{"compound": "CdCrTe2", "space_group": "R3m", "method": "PET-OMat-S (machine-learned potential)", "volume [Å3/atom]": 33}
{"compound": "HfTiVN3", "space_group": "P3m1", "method": "PET-OMAD-S (machine-learned potential)", "second-order elastic constant C44 [GPa]": 185.1, "polycrystalline Poisson's ratio ν (Hill average)": 0.271, "polycrystalline longitudinal sound velocity [km s⁻¹]": 7.026, "S-wave velocity of the polycrystalline material [km s⁻¹]": 3.940, "θD^el [K]": 611.1}
{"compound": "In4TeSeS2", "space_group": "P3m1", "method": "MACE-MPA-0+D3(BJ) (machine-learned potential)", "lowest ω_opt(Γ) (< 0 if imaginary) [cm⁻¹]": 15.10}
{"compound": "Sr2Ti2Sb2OF2", "space_group": "I4/mmm", "system": "biaxial ε∥ = +1%, (001) plane", "method": "RPBE", "density of states within about 0.2 eV of the Fermi energy [states/eV per atom]": 0.423, "energy relative to the unstrained structure [meV per atom]": 1.738, "average in-plane normal stress (+ tensile, − compressive) [GPa]": 1.350}
{"compound": "TiSiC2", "space_group": "P3m1", "method": "RPBE", "remark": "doubtful", "effective mass of electrons [m_0]": 0.85}
{"compound": "zinc blende boron phosphide", "space_group": "F-43m", "system": "biaxial ε∥ = -3%, (001) plane", "method": "GFN1-xTB (tight binding)", "energy relative to the unstrained structure [meV per atom]": 24.36, "average in-plane normal stress (+ tensile, − compressive) [GPa]": -11.37}
{"compound": "cubic double perovskite Sr2CdWO6", "system": "2 GPa", "method": "DFT (PBE)", "volume [Å3/atom]": 14}
{"compound": "olivine lithium cobalt phosphate", "method": "revPBE", "remark": "doubtful: it includes the strain energy of another functional's geometry", "E_f [eV/atom]": -1.7}
{"compound": "rutile-type vanadium(II) fluoride", "system": "biaxial ε∥ = +1%, (001) plane", "method": "DFT (PBE)", "lowest ω_opt(Γ) (< 0 if imaginary) [cm⁻¹]": 79.52}
{"compound": "α-LiAlO2", "space_group": "R-3m", "system": "+1.2% biaxial strain in the (0001) plane", "method": "DFT (PBEsol)", "lowest ω_opt(Γ) (< 0 if imaginary) [cm⁻¹]": 244.0, "relative permittivity εr (electronic contribution, averaged over directions)": 3.133}
{"compound": "wurtzite beryllium telluride", "system": "biaxial ε∥ = -1.5%, (0001) plane", "method": "DFT (PBEsol)", "remark": "without LO-TO splitting", "top zone-centre optical mode [cm⁻¹]": 519, "observed": "BeTe (F-43m): highest zone-centre phonon 461 cm⁻¹ (film, Raman scattering)"}
{"compound": "In4BSb5", "space_group": "R3m", "method": "DFT (PBE)", "E_f [eV/atom]": 0.2}
{"compound": "Li2TaNbO6", "space_group": "Pmm2", "method": "MACE-MPA-0 (machine-learned potential)", "lowest ω_opt(Γ) (< 0 if imaginary) [cm⁻¹]": 73.58}
{"compound": "SnGeO4", "space_group": "Cmmm", "system": "uniaxially strained by +3% along [001], zero transverse strain", "method": "DFT-LDA", "energy relative to the unstrained structure [meV per atom]": 12.39, "σ_uniaxial (tensile > 0) [GPa]": 12.58}
{"compound": "W3Ag", "space_group": "P2/m", "system": "uniaxially strained by -3% along [010], zero transverse strain", "method": "r2SCAN meta-GGA", "density of states within about 0.2 eV of the Fermi energy [states/eV per atom]": 0.611}
{"compound": "InVC2", "space_group": "P63mc", "method": "DFT (PBEsol)", "lowest ω_opt(Γ) (< 0 if imaginary) [cm⁻¹]": 54.18}
{"compound": "AuGaSe2", "space_group": "P3m1", "method": "DFT (PBE)", "density of states within about 0.2 eV of the Fermi energy [states/eV per atom]": 0.242, "mean Fermi velocity ⟨vF⟩ [10⁵ m/s]": 3.703}
{"compound": "Sn2GeSi7", "space_group": "Cm", "system": "biaxial ε∥ = +2%, (010) plane", "method": "HSE06@PBE", "calculated E_gap [eV]": 0.7}
{"compound": "BST50", "space_group": "P4mm", "system": "uniaxially strained by +2.4% along [100], zero transverse strain", "method": "rigid-ion Morse (force field)", "lowest ω_opt(Γ) (< 0 if imaginary) [cm⁻¹]": 110.6}
{"compound": "Cu2AsF", "space_group": "P-4m2", "method": "DFT (PBE)", "calculated E_gap [eV]": 0.0}
{"compound": "Ir2PtNiSi4", "space_group": "Pm", "system": "-2% biaxial strain in the (100) plane", "method": "r2SCAN meta-GGA", "cell parameter a [angstrom]": 5.465, "unit cell dimension b [angstrom]": 3.405, "cell parameter along the c axis [angstrom]": 5.861, "ρ [g/cm3]": 11.43, "average nearest-neighbor distance [angstrom]": 2.358, "d_min(Ir–first shell) [angstrom]": 2.340}
{"compound": "HfTaSSe3", "space_group": "P3m1", "method": "DFT (PBE)", "calculated E_gap [eV]": 0.0}
{"compound": "FeCoNi2B2", "space_group": "Fmm2", "system": "uniaxial [010] strain of -1.2%", "method": "SevenNet-l3i5 (machine-learned potential)", "volume [Å3/atom]": 9}
{"compound": "ScInN2", "space_group": "R-3m", "system": "biaxial ε∥ = -1.2%, (0001) plane", "method": "DFT (PBEsol)", "volume [Å3/atom]": 12}